First-principles data

Compound & Space group & Case & Theory & Remark & Result & measured \\
\hline
GaAlNAs & R3m & sulfur-for-arsenic substitution (SAs), 1 in every 7 substituted & PBE & - & cell parameter a 3.632 angstrom; c-axis lattice parameter 17.91 angstrom; avg. dopant–NN distance (4 neighbors) 2.375 angstrom; ΔV$_{atom}$/V$_{atom}$ -0.525 % & - \\
Zn$_2$STe & P3m1 & - & PET-OMat-S (machine-learned potential) & - & volume per atom 24.8 Å³ per atom & - \\
cubic Ti$_2$C & - & - & PBEsol & - & density of states within about 0.4 eV of the Fermi energy 0.527 states/eV per atom & - \\
orthorhombic LaScO$_3$ & Pnma & (001) surface, 5.6 Å thick film & PBEsol & - & surface energy 1.22 J/m2 & - \\
Al$_2$B$_3$As$_3$P$_2$ & Cm & - & PET-MAD-S 1.6+D3(BJ) (machine-learned potential) & - & volume per atom 15.8 Å³ per atom & - \\
AgBiCrMoO$_8$ & I-4 & - & PBE & - & crystal density 6.074 g/cm³; avg. NN distance r$_{NN}$ 1.856 angstrom; cell parameter a 5.232 angstrom; c-axis lattice parameter 11.84 angstrom; average distance between Cr and its 4 nearest neighbours 1.670 angstrom; average distance between Mo and its 4 nearest neighbours 1.788 angstrom & - \\
Ca$_3$SiN & Pm-3m & - & r2SCAN & - & cell parameter a 4.783 angstrom; crystal density 2.463 g/cm³; avg. NN distance r$_{NN}$ 2.590 angstrom; average distance between Si and its 12 nearest neighbours 3.382 angstrom & - \\
diaspore (HAlO2) & Pnma & - & MACE-MPA-0+D3(BJ) (machine-learned potential) & - & volume per atom 7.4 Å³ per atom & volume = 7.38 Å³/atom (diffraction) \\
CrB-type ZrSi & - & (010) surface, 9.9 Å thick film & PBEsol & - & WF 3.25 eV & - \\
CoNi2Cl5Br & Cm & - & PBEsol & - & net spin moment 0.78 Bohr magnetons per atom & - \\
ZrGeO$_4$ & Cmmm & - & MACE-MPA-0 (machine-learned potential) & - & bulk modulus B$_0$ 196 GPa & ZrGeO4 (I41/a): bulk modulus = 238 GPa \\
GeSiO$_4$ & C222$_1$ & fluorine-for-oxygen substitution (FO) (site 2 of 2), 1 in every 16 substituted & PBE & - & ΔE$_{sub}$ 0.92 eV & - \\
Mg$_4$S$_2$TeSe & Pm & - & r2SCAN & doubtful: it includes the strain energy of another functional's geometry & ΔE$_f$ -1.42 eV atom⁻¹ & - \\
hexagonal La2O2S & P-3m1 & - & r2SCANh & - & calculated largest E$_g$ near the Fermi energy 4.077 eV; calculated energy gap between occupied and unoccupied states 4.077 eV & - \\
In$_2$GaAlSbAs$_3$ & Cm & - & PBEsol & - & volume per atom 26.9 Å³ per atom & - \\
Ge$_2$SiC & Cm & - & PBE & - & density of states within about 0.4 eV of the Fermi energy 0.212 states/eV per atom & - \\
CdZn$_3$S$_3$Te & Cm & - & PBEsol & - & cell parameter a 6.916 angstrom; cell length b 3.994 angstrom; c-axis lattice parameter 13.35 angstrom; crystal density 4.867 g/cm³; avg. NN distance r$_{NN}$ 2.388 angstrom; average distance between Te and its 4 nearest neighbours 2.566 angstrom & - \\
SnMgO$_2$ & P2$_1$/m & neutral tin interstitial (Sn$_{\mathrm{i}}$), supercell size: 32 atoms & PBE0 & - & calculated energy gap between occupied and unoccupied states 1.262 eV & - \\
brucite-type H$_2$FeO$_2$ & - & two-dimensional crystal, thickness of 2 layers & rev-vdW-DF2 & doubtful & cleavage energy E$_{cl}$ 0.54 J/m2 & - \\
L12 Pd$_3$Fe & - & (111) surface, 8.8 Å thick film & PBEsol & - & WF 5.12 eV & - \\
In$_6$Ga$_6$As$_2$PSb$_9$ & P1 & - & PBEsol & - & ΔE$_f$ -0.11 eV atom⁻¹ & - \\
GaAlAs$_2$ & P3m1 & (11-20) surface, 8.1 Å thick film & PBEsol & doubtful: it includes the strain energy of another functional's geometry & surface energy 0.68 J/m2 & - \\
HfPtS4 & C2/m & sheet, 1 layer & GLLB-SC & - & calculated band gap 1.50 eV & - \\
LiRhAl$_2$ & Fm-3m & neutral aluminum-on-rhodium antisite (AlRh), supercell size: 32 atoms & LAK & - & density of states within about 0.4 eV of the Fermi energy 0.293 states/eV per atom & - \\
Sc$_2$OSeTe & R3m & (11-20) surface, 3.7 Å thick film & PBEsol & - & avg. NN distance r$_{NN}$ 2.321 angstrom; height difference between the highest and lowest nuclei in the film 3.526 angstrom; shortest nearest-neighbor distance 1.867 angstrom & - \\
Pd$_5$AlI$_2$ & - & bromine-for-iodine substitution (BrI) in a sheet, 1 in every 8 substituted & PBEsol & doubtful & WF 4.47 eV & - \\
TlAlPSb & P3m1 & - & r2SCAN & - & cell parameter a 4.232 angstrom; c-axis lattice parameter 7.203 angstrom; crystal density 5.709 g/cm³; avg. NN distance r$_{NN}$ 2.579 angstrom; average distance between Sb and its 4 nearest neighbours 2.748 angstrom & - \\
MgZnO$_2$ & P3m1 & (11-20) surface, 6.6 Å thick film & PBEsol+D3 & - & electron affinity 3.33 eV & - \\
TiPdGe & P31m & silicon-for-germanium substitution (SiGe) (next to 3 Pd and 6 Ti), 1 in every 9 substituted & PBE & - & density of states within about 0.4 eV of the Fermi energy 0.659 states/eV per atom & - \\
WMoO6 & P4cc & V substituting for W, 1 in 4 & PBE+U & doubtful: the moment doesn't fit the electron count, so bands are partly filled on this k-mesh & total spin magnetic moment of the cell 0.643 μB; largest atomic spin magnetic moment 0.105 μB & - \\
zinc-blende GaAs & - & aluminum-for-gallium substitution (AlGa), 1 in every 16 substituted & LDA & doubtful: it includes the strain energy of another functional's geometry & ΔE$_{sub}$ -0.34 eV & - \\
AgCu$_5$Sn$_2$ & Pmm2 & - & PET-OMat-S (machine-learned potential) & - & Voigt–Reuss–Hill shear modulus 30.81 GPa; E$_{VRH}$ 83.65 GPa; ν (Hill average) 0.357 & - \\